DFT results

formula & space group & method & remark & result & observed \\
\hline
Sc3Co4Al & P4/mmm, no. 123 & r2SCAN & - & maximum local moment m_max 1.11 Bohr magnetons; magnetisation μ0M 0.00 T; magnitude of the spin polarisation P at the Fermi energy 0.0 %; energy advantage of parallel spin alignment over the best alternative arrangement -51 meV per magnetic atom & - \\
Mn2VO5 & Cc, no. 9 & r2SCAN+U & - & maximum local moment m_max 3.38 Bohr magnetons; magnetisation μ0M 1.27 T; energy advantage of parallel spin alignment over the best alternative arrangement 26 meV per magnetic atom & - \\
FeOsCl8 & P2/c & r2SCAN+U+rVV10 & - & maximum local moment m_max 4.04 Bohr magnetons; magnetisation μ0M 0.00 T; energy advantage of parallel spin alignment over the best alternative arrangement -28 meV per magnetic atom & - \\
MgMn3N & Pm-3m & r2SCAN & the magnetic order is undecided & maximum local moment m_max 3.13 Bohr magnetons; magnetisation μ0M 0.00 T; magnitude of the spin polarisation P at the Fermi energy 0.0 %; energy advantage of parallel spin alignment over the best alternative arrangement -1.8 meV per magnetic atom & - \\
CoVS2 & P3m1, no. 156 & r2SCAN & - & maximum local moment m_max 2.14 Bohr magnetons; magnetisation μ0M 0.00 T & - \\
KCuMn3S4 & Cmme & PBE & - & maximum local moment m_max 3.36 Bohr magnetons; magnetisation μ0M 0.00 T; energy advantage of parallel spin alignment over the best alternative arrangement -468 meV per magnetic atom & - \\
MgMnO(BO3) & P21/c, no. 14 & r2SCAN+U+rVV10 & - & maximum local moment m_max 3.32 Bohr magnetons; magnetisation μ0M 0.00 T; energy advantage of parallel spin alignment over the best alternative arrangement -35 meV per magnetic atom & - \\
FeCrCl4 & P21212 & r2SCAN+U+rVV10 & - & maximum local moment m_max 3.57 Bohr magnetons; magnetisation μ0M 0.00 T; energy advantage of parallel spin alignment over the best alternative arrangement -28 meV per magnetic atom & - \\
Ba8Mn2O9 & P-3m1, no. 164 & r2SCAN & - & maximum local moment m_max 3.24 Bohr magnetons; magnetisation μ0M 0.00 T; energy advantage of parallel spin alignment over the best alternative arrangement -566 meV per magnetic atom & - \\
CuMnSI & I212121 & HSE06 & - & maximum local moment m_max 4.28 Bohr magnetons; magnetisation μ0M 0.00 T; energy advantage of parallel spin alignment over the best alternative arrangement -52 meV per magnetic atom & - \\
TaWFe2B2 & Pmn21, no. 31 & r2SCAN & - & maximum local moment m_max 2.02 Bohr magnetons; magnetisation μ0M 0.00 T; magnitude of the spin polarisation P at the Fermi energy 0.0 %; energy advantage of parallel spin alignment over the best alternative arrangement -18 meV per magnetic atom & - \\
V2MoTc2Cl15 & C2 & r2SCAN+rVV10 & - & maximum local moment m_max 2.00 Bohr magnetons; magnetisation μ0M 0.00 T & - \\
YbBiO4 & P2/c, no. 13 & r2SCAN & the magnetic order is undecided & maximum local moment m_max 0.94 Bohr magnetons; magnetisation μ0M 0.15 T; energy advantage of parallel spin alignment over the best alternative arrangement -3 meV per magnetic atom & - \\
FeB & Cmcm, no. 63 & r2SCAN & - & maximum local moment m_max 1.99 Bohr magnetons; magnetisation μ0M 1.39 T; magnitude of the spin polarisation P at the Fermi energy 48 %; energy advantage of parallel spin alignment over the best alternative arrangement 40 meV per magnetic atom & FeB (Pnma): ordered moment = 1.1 μB (for Fe, 4 K, magnetisation), saturation moment per atom = 0.549 μB (powder, magnetometry) \\
HgFeOF2 & I4122, no. 98 & r2SCAN+U & - & maximum local moment m_max 4.00 Bohr magnetons; magnetisation μ0M 0.00 T; energy advantage of parallel spin alignment over the best alternative arrangement -128 meV per magnetic atom & - \\
Mn2TiWO6 & R3, no. 146 & r2SCAN & - & maximum local moment m_max 4.08 Bohr magnetons; magnetisation μ0M 0.85 T; magnitude of the spin polarisation P at the Fermi energy 100 %; energy advantage of parallel spin alignment over the best alternative arrangement 19.9 meV per magnetic atom & - \\
LiCr2Be3 & P63/mmc & r2SCAN & - & maximum local moment m_max 3.00 Bohr magnetons; magnetisation μ0M 0.00 T; magnitude of the spin polarisation P at the Fermi energy 0.0 %; energy advantage of parallel spin alignment over the best alternative arrangement -515 meV per magnetic atom & - \\
Ca3Pu2Pb3 & P63/mcm & r2SCAN+rVV10 & - & maximum local moment m_max 5.28 Bohr magnetons; magnetisation μ0M 0.49 T; magnitude of the spin polarisation P at the Fermi energy 48 %; energy advantage of parallel spin alignment over the best alternative arrangement 14 meV per magnetic atom & - \\
AgTcCl6 & P-1, no. 2 & r2SCAN+rVV10 & - & maximum local moment m_max 1.65 Bohr magnetons; magnetisation μ0M 0.13 T; magnitude of the spin polarisation P at the Fermi energy 100 %; energy advantage of parallel spin alignment over the best alternative arrangement 12.8 meV per magnetic atom & - \\
Sr7Cr2O11 & I4/mmm & r2SCAN+U & - & maximum local moment m_max 1.70 Bohr magnetons; magnetisation μ0M 0.00 T; magnitude of the spin polarisation P at the Fermi energy 0.0 %; energy advantage of parallel spin alignment over the best alternative arrangement -17 meV per magnetic atom & - \\
LiFeRuI6 & P312, no. 149 & r2SCAN+U+rVV10 & - & maximum local moment m_max 3.83 Bohr magnetons; magnetisation μ0M 0.00 T; energy advantage of parallel spin alignment over the best alternative arrangement -15 meV per magnetic atom & - \\
CoSO3·H2O & P21/c & r2SCAN+rVV10 & - & maximum local moment m_max 2.56 Bohr magnetons; magnetisation μ0M 0.00 T; energy advantage of parallel spin alignment over the best alternative arrangement -7 meV per magnetic atom & - \\
CrOF2 & Cc, no. 9 & r2SCAN+rVV10 & the magnetic order is undecided & maximum local moment m_max 1.73 Bohr magnetons; magnetisation μ0M 0.00 T; energy advantage of parallel spin alignment over the best alternative arrangement -1 meV per magnetic atom & - \\
FeTcI6 & Pm, no. 6 & r2SCAN+rVV10 & - & maximum local moment m_max 3.59 Bohr magnetons; magnetisation μ0M 0.00 T; energy advantage of parallel spin alignment over the best alternative arrangement -51 meV per magnetic atom & - \\